{"compound": "Cd3SnS4", "space_group": "Cmmm", "method": "PET-OMat-S (machine-learned potential)", "volume [Å³ per atom]": 21.8}
{"compound": "NbCo3Li2O8", "space_group": "No. 186", "system": "+2.4% strain applied along the [11-20] axis", "method": "PET-OMat-S (machine-learned potential)", "volume [Å³ per atom]": 9.7}
{"compound": "Pb2ZrTiO6", "space_group": "P4mm", "method": "DFT (LDA)", "volume [Å³ per atom]": 13.2}
{"compound": "AlBi2ScO6", "space_group": "No. 146", "system": "(0001) in-plane biaxial strain of +2%", "method": "SCAN", "m_e* [m_e]": 0.54}
{"compound": "SrCaPI", "space_group": "P4/mmm", "method": "WC", "volume [Å³ per atom]": 30.2}
{"compound": "Al3ScO6", "space_group": "No. 146", "method": "SevenNet-l3i5 (machine-learned potential)", "volume [Å³ per atom]": 9.5}
{"compound": "GeSi2N4", "space_group": "No. 11", "system": "-3% (001) biaxial strain, out-of-plane dimension fixed", "method": "GFN1-xTB (tight binding)", "E(ε) − E(0) [meV per atom]": 27.96, "avg. in-plane stress (+ = tension) [GPa]": -13.45}
{"compound": "Sn3HfS8", "system": "2D form", "method": "DFT-PBEsol", "calculated lowest direct bandgap [eV]": 1.251}
{"compound": "Co5PtFeMn", "space_group": "No. 47", "system": "-1.2% strain applied along the [001] axis", "method": "SevenNet-0 (machine-learned potential)", "volume [Å³ per atom]": 11.6}
{"compound": "YKS2", "space_group": "No. 166", "method": "DFT-PBE", "remark": "without LO-TO splitting", "top zone-centre optical mode [cm-1]": 264}
{"compound": "B1 LiH", "system": "+2% uniaxial deformation along [111], cell otherwise fixed", "measured": "unstrained LiH (Fm-3m): static permittivity 12.9", "method": "DFT (LDA)", "low-frequency dielectric constant": 14.6}
{"compound": "ordered PdGe0.5Si0.5", "space_group": "No. 11", "system": "(010) in-plane biaxial strain of +1.5%", "method": "DFT-PBEsol", "d_max from Ge to its first coordination shell [Å]": 2.852, "relative change in the (010) interplanar spacing [%]": -2.581}
{"compound": "WV3Li2O8", "space_group": "No. 15", "method": "DFT-r2SCAN", "maximum local spin moment [Bohr magnetons]": 1.860}
{"compound": "Ti2CSi", "space_group": "No. 59", "system": "under 3 GPa pressure", "method": "WC", "calculated energy gap [eV]": 0.00}
{"compound": "La-123 (Cu3LaBa2O7)", "system": "(001) in-plane biaxial strain of -0.8%", "method": "DFT-PBEsol", "volume [Å³ per atom]": 13.4}
{"compound": "ordered Ge1.5Si1.5N4", "space_group": "No. 146", "system": "(0001) in-plane biaxial strain of +1.6%", "method": "DFT-r2SCAN", "reciprocal of the direction-averaged inverse hole effective mass [m_e]": 1.345}